{"formula": "Rb₂CuAuC₄", "sg": "P4/mmm, #123", "case": "m/n superlattice, m = 3, n = 3", "xc": "r²SCAN", "cell volume per atom [Å3/atom]": 25.6}
{"formula": "ordered Hf₁.₅Ti₁.₅Al", "sg": "P2₁/m, #11", "case": "m/n superlattice, m = 2, n = 2", "xc": "GGA-PBEsol", "cell volume per atom [Å3/atom]": 18.1}
{"formula": "ordered Cr₂FeAl₀.₅Ga₀.₅", "sg": "Pmmn, #59", "case": "m/n superlattice, m = 2, n = 2", "xc": "r²SCAN", "cell volume per atom [Å3/atom]": 11.4}
{"formula": "ordered K₀.₅Na₀.₅CuTe₀.₅Se₀.₅", "sg": "P3̄m1, #164", "case": "m/n superlattice, m = 2, n = 2", "xc": "PET-OMAD-S (machine-learned potential)", "cell volume per atom [Å3/atom]": 23.6}
{"formula": "Nb₅RuGe₂", "sg": "P4̄m2, #115", "xc": "r²SCAN", "cell volume per atom [Å3/atom]": 16.3}
{"formula": "ordered Hf₀.₅Ti₀.₅Fe₄Zn", "sg": "P4̄m2, #115", "case": "m/n superlattice, m = 1, n = 1", "xc": "GGA-PBEsol", "remark": "doubtful", "cell volume per atom [Å3/atom]": 12.2}
{"formula": "AuIn₄Sb", "sg": "R3̄m, #166", "xc": "r²SCAN", "cell volume per atom [Å3/atom]": 27.4}
{"formula": "AgInSTe", "sg": "R3m, #160", "xc": "r²SCAN", "cell volume per atom [Å3/atom]": 29.4}
{"formula": "CdTi₂C", "sg": "R3̄m, #166", "xc": "GGA-PBEsol", "cell volume per atom [Å3/atom]": 14.5}
{"formula": "Mg3Cd3Se2Te4", "sg": "Cm", "xc": "PET-OMat-S (machine-learned potential)", "cell volume per atom [Å3/atom]": 32.8}
{"formula": "CdTiO3", "sg": "R3c", "xc": "MACE-MPA-0+D3(BJ) (machine-learned potential)", "cell volume per atom [Å3/atom]": 11.4, "experimental value": "CdTiO3 (Pna21): volume 11.03 Å³/atom (diffraction)"}
{"formula": "Pd2In3", "sg": "P-3m1", "xc": "r²SCAN", "cell volume per atom [Å3/atom]": 20.0}